Computed values

tetragonal MnYSi in P4/nmm by r2SCAN meta-GGA -> magnetization M 0.00 μB/atom
trigonal Mn2Pt3C6N6 in P-31m by r2SCAN meta-GGA -> magnetization M 0.00 μB/atom
Mn5H2F8 in Pbcn by r²SCAN+U -> magnetization M 0.00 μB/atom
tetragonal NiTa2H in I4/mcm by r2SCAN meta-GGA -> magnetization M 0.00 μB/atom
monoclinic W2Ba4LiN7 in P2/c by r²SCAN+rVV10 -> magnetization M 0.00 μB/atom
rhombohedral Sc4K3S8 in R-3m by r2SCAN meta-GGA -> magnetization M 0.00 μB/atom
MgNiFe4O8 in R3m by r²SCAN+U -> magnetization M 0.86 μB/atom [lab value: MgNiFe4O8 (alloy, Fd-3m): saturation moment per atom 0.2132 μB (nanostructure, 5 K, SQUID saturation magnetization)]
monoclinic ScLiSi2O6 in P21/c by r2SCAN meta-GGA -> magnetization M 0.00 μB/atom
Cs2Be2(SO4)3 in Imm2 by r2SCAN meta-GGA -> magnetization M 0.00 μB/atom
MgSO4 in Cmcm by HSE06 hybrid DFT -> magnetization M 0.00 μB/atom
orthorhombic Cr2SiO4 (chromium(II) orthosilicate) in Fddd by r2SCAN meta-GGA -> magnetization M 0.00 μB/atom
rhombohedral PtMgH6 in R-3 by r2SCAN meta-GGA -> magnetization M 0.00 μB/atom
BaCo2In9 in P6/mmm by r2SCAN meta-GGA -> magnetization M 0.00 μB/atom
tetragonal Cd4SrO5 in I4/m by HSE06 hybrid DFT -> magnetization M 0.00 μB/atom
tetragonal Pb6TlPd in P4bm by r2SCAN meta-GGA -> magnetization M 0.00 μB/atom
BaGaSn in P3m1 by r²SCAN+rVV10 -> magnetization M 0.00 μB/atom